ZrTa2Nb3N6 [Cm], -0.75% uniaxial strain along [001] by PET-MAD-S 1.6 (machine-learned potential) => volume per atom 10.8 Å^3/atom
HfZr5Au2Ag [Fmm2] by r²SCAN => volume per atom 21.0 Å^3/atom
Ba3CdOP2 [P4/mmm] by GGA-PBE => volume per atom 33.0 Å^3/atom
Na6S7Sn2 [C2/c], -0.75% biaxial strain in the (100) plane by PET-OMAD-S (machine-learned potential) => volume per atom 24.3 Å^3/atom [measured: unstrained Na6S7Sn2 (C2/c): volume = 24.72 Å³/atom (diffraction)]
Al4As4BiIn2P [P3m1], at 1.5 GPa by GFN1-xTB (tight binding) => volume per atom 24.2 Å^3/atom
ReSeTe [P-3m1] by LDA (remark: doubtful: it relaxed to a cell whose proportions differ from the given one's by over 8%) => volume per atom 21.2 Å^3/atom
Sc4InN5 [R-3m], +1.6% biaxial strain in the (0001) plane by BLYP => volume per atom 12.6 Å^3/atom
ordered Ba0.5Sr0.5Sn0.75Si1.25 [Cm], -1% biaxial strain in the (001) plane by r²SCAN => volume per atom 28.1 Å^3/atom
InGa3O6 [Cm], -3% biaxial strain in the (010) plane by GFN1-xTB (tight binding) => volume per atom 11.4 Å^3/atom
ZrSiGe2 [P3m1] by PET-OMat-S (machine-learned potential) => volume per atom 20.9 Å^3/atom
YHg [Pm-3m], +1% biaxial strain in the (001) plane by r²SCAN => volume per atom 25.7 Å^3/atom [measured: unstrained YHg (Pm-3m): volume = 24.96 Å³/atom (diffraction)]
Pd3Bi2Se2 [C2/m], +1% biaxial strain in the (100) plane by PET-OMat-S (machine-learned potential) => volume per atom 22.7 Å^3/atom